Computed values

When BiInTe2 (R-3m) (compare: mixture) is calculated with BEEF-vdW (remark: relaxed again to a volume 10% larger than its try's), the E_f (BEEF-vdW) is -0.273 eV/atom, the standard deviation σ_BEEF of the formation energy E_f is 0.046 eV/atom, the spread of ΔE = E − E(competing-phase mixture) is 41 meV/atom and the ensemble probability of stability against decomposition into its competing phases is 52 %. When Zn2CoTeO6 (R3) is calculated with r2SCAN+U, the calculated minimum direct band gap is 1.43 eV. When a W2Si(011) slab (Fddd) is calculated with PBEsol, the vacuum work function is 4.4 eV. When FeGaSi (I4mm) is calculated with r2SCAN, the atomic volume is 12 Å3/atom. When NaAg23S8F8 (P1) is calculated with r2SCAN, the elastic shear modulus is 9 GPa and the Young's modulus E is 25 GPa. When Cr2Ta2O11 (R-3m) (scheme: MBD-FI, parts: layers) is calculated with HSE06+TS (on r2SCAN+U+rVV10's structures), the interlayer binding energy at the HSE06+TS level is 28.0 meV/Å^2. We ran r2SCAN+rVV10 on La2GeSe (P4/mmm) and found that its elastic shear modulus is 38 GPa and its Young's modulus E is 95 GPa. When Ba3ZnO4 (Pnma) is calculated with r2SCAN, the atomic volume is 20 Å3/atom. When Mn3Ga2O8 (C2/m) is calculated with HSEsol, the calculated energy gap is 2.5 eV. We ran r2SCAN on a neutral O vacancy in Ti2SnO6 (P-31m) and found that its net magnetic moment of the vacancy supercell relative to the pristine supercell is 0.00 μB. We ran r2SCAN on Fe2Co3Ge (P-3m1) and found that its net magnetic moment μ is 1.8 μB per atom. When the (110) surface of Cr2TeO6 (P42/mnm) is calculated with the study of adsorption in HSE06+D4 (starting from r2SCAN's structures), the hydrogen adsorption energy E_ads at the HSE06-D4 level is -2.76 eV. We ran r2SCAN on KCuTe2 (P4/nmm) and found that its density is 5.07 g/cm³, its E_hull (compound itself excluded from the hull) is 14 meV/atom, its E_coh per atom is 2.90 eV/atom and its density of states at the Fermi level is 0.38 per eV per atom. We ran PBEsol on Ba2PdGe3 (Fmmm) and found that its net magnetic moment μ is 0.0 μB per atom. We ran r2SCANh on Pb2SbI (R-3m) and found that its calculated energy gap is 0.4 eV. When pyrite CoS2 is calculated with r2SCAN, the net magnetic moment μ is 0.3 μB per atom. When it is measured, the saturation moment per atom is 0.3033 μB (pyrite, single crystal, magnetometry). We ran the study of a defect (r2SCAN+rVV10, against HSE06's band edges) on the H interstitial in As2Se2S (C2/m) and found that its mid-gap defect formation energy in the most favourable chemical-potential limit is 1.15 eV. When the (100) surface of Mg7Si8O22(O2) (C2/m) is calculated with r2SCAN (remark: perhaps lowered by a distortion), the γ_surf is 1.2 J m⁻². When Y5ScN6 (C2/m) is calculated with TASK, the calculated energy gap is 1.1 eV. We ran r2SCAN+rVV10 on Zr4GeTe5 (C2/m) and found that its formation energy is -1.0 eV/atom. When TiMo3As4 (Pm) is calculated with r2SCAN, the bulk elastic modulus is 159 GPa. When C14 ZrAl2 (P6_3/mmc) is calculated with r2SCAN, the density is 4.57 g/cm³, the E_coh per atom is 4.90 eV/atom and the density of states at the Fermi level is 0.302 per eV per atom. Measurements on it find a density of 4.561 g/cm³ (X-ray density). We ran HSE06 on LuYO3 (P3m1) and found that its calculated minimum direct band gap is 5.81 eV. We ran r2SCAN on Nb7S8 (P3m1) and found that its atomic volume is 17 Å3/atom.